First-principles data

DFT (LDA) predicts that ordered SnS0.5Te0.5 (No. 166) (under 2 GPa) (remark: without LO-TO splitting) has a highest phonon wavenumber at q = 0 (without LO–TO splitting) of 170 cm^-1.

PET-OMAD-S (machine-learned potential) predicts that Cs2SnHgCl6 (No. 148) (at the lattice parameters of Cs2SnHgBr6) (remark: without LO-TO splitting) has a highest phonon wavenumber at q = 0 (without LO–TO splitting) of 164 cm^-1.

HSE06+D3(BJ) gives GaSbOS2 (P4/nmm) (remark: without LO-TO splitting) a highest phonon wavenumber at q = 0 (without LO–TO splitting) of 598 cm^-1.

DFT (LDA) predicts that Mo2SSe2Te (No. 6) (remark: without LO-TO splitting) has a highest phonon wavenumber at q = 0 (without LO–TO splitting) of 404 cm^-1.

GFN1-xTB (tight binding) gives WMo2S2Se4 (Cm) (+2.4% uniaxial strain along [010], other dimensions held) (remark: without LO-TO splitting) a highest phonon wavenumber at q = 0 (without LO–TO splitting) of 374 cm^-1.

Stillinger-Weber (force field) predicts that ordered HgSe0.8Te0.2 (No. 160) (remark: without LO-TO splitting) has a highest phonon wavenumber at q = 0 (without LO–TO splitting) of 213 cm^-1.

DFT-PBEsol gives Sc2Ni2Si (No. 71) (-2.25% biaxial strain parallel to (001), zero out-of-plane strain) (remark: without LO-TO splitting) a highest phonon wavenumber at q = 0 (without LO–TO splitting) of 438 cm^-1.

MACE-MPA-0 (machine-learned potential) predicts that Cd4Al3GaAs4O4 (No. 1) (remark: without LO-TO splitting) has a highest phonon wavenumber at q = 0 (without LO–TO splitting) of 615 cm^-1.

DFT-PBEsol predicts that Ba5Te3SSe (Cm) (+1.8% shear strain between [001] and [010]) (remark: without LO-TO splitting) has a highest phonon wavenumber at q = 0 (without LO–TO splitting) of 168 cm^-1.

r2SCAN+rVV10 gives W3S2Se4 (P3m1) (on the lattice of Pt3S2Se4) (remark: without LO-TO splitting) a highest phonon wavenumber at q = 0 (without LO–TO splitting) of 311 cm^-1.

PET-OMat-S (machine-learned potential) gives Ca2CdSeO6 (No. 148) (remark: without LO-TO splitting) a highest phonon wavenumber at q = 0 (without LO–TO splitting) of 651 cm^-1.

DFT-PBEsol predicts that ordered Ba0.5Sr0.5F (No. 166) (remark: without LO-TO splitting) has a highest phonon wavenumber at q = 0 (without LO–TO splitting) of 281 cm^-1.

DFT-HSE06 gives chalcopyrite CuGaTe2 (I-42d) (-1.5% uniaxial strain along [110]) (remark: without LO-TO splitting) a highest phonon wavenumber at q = 0 (without LO–TO splitting) of 212 cm^-1.

DFT-PBEsol predicts that Ga4P2AsSb (No. 156) (at the lattice parameters of Al4P2AsSb) (remark: without LO-TO splitting) has a highest phonon wavenumber at q = 0 (without LO–TO splitting) of 349 cm^-1.

DFT-r2SCAN gives Rb2Li2TeSe (Imma) (-1% uniaxial strain along [001]) (remark: without LO-TO splitting) a highest phonon wavenumber at q = 0 (without LO–TO splitting) of 339 cm^-1.

DFT-r2SCAN predicts that SrBaCu2As2 (P-3m1) (remark: without LO-TO splitting) has a highest phonon wavenumber at q = 0 (without LO–TO splitting) of 186 cm^-1.

DFT-r2SCAN gives corundum-type V2O3 (R-3c) (-2.4% biaxial strain in the (10-10) plane) (remark: without LO-TO splitting) a highest phonon wavenumber at q = 0 (without LO–TO splitting) of 590 cm^-1.

MACE-MPA-0 (machine-learned potential) gives In2B5Sb7 (R3m) (remark: without LO-TO splitting) a highest phonon wavenumber at q = 0 (without LO–TO splitting) of 493 cm^-1.

DFT-PBEsol gives TaTiSi2P2 (P4mm) (remark: without LO-TO splitting) a highest phonon wavenumber at q = 0 (without LO–TO splitting) of 475 cm^-1.

PET-OMAD-S (machine-learned potential) predicts that AgCuSb (No. 216) (remark: without LO-TO splitting) has a highest phonon wavenumber at q = 0 (without LO–TO splitting) of 173 cm^-1.

rev-vdW-DF2 gives 3R-MoSe2 (-0.8% uniaxial deformation along [0001]) (remark: without LO-TO splitting) a highest phonon wavenumber at q = 0 (without LO–TO splitting) of 341 cm^-1. In experiments on MoSe2 (2H, P63/mmc), the highest zone-centre phonon is 353 cm⁻¹ (few layers, film, 2 layers, 300 K, confocal Raman).

DFT-r2SCAN predicts that K5LiO2Po (No. 123) (remark: without LO-TO splitting) has a highest phonon wavenumber at q = 0 (without LO–TO splitting) of 796 cm^-1.

HISS+SOC predicts that AlAsO4 (No. 4) (remark: without LO-TO splitting) has a highest phonon wavenumber at q = 0 (without LO–TO splitting) of 1148 cm^-1.

DFT-r2SCAN predicts that brownmillerite Sr2In2O5 (-1.6% uniaxial deformation along [100]) (remark: without LO-TO splitting) has a highest phonon wavenumber at q = 0 (without LO–TO splitting) of 677 cm^-1.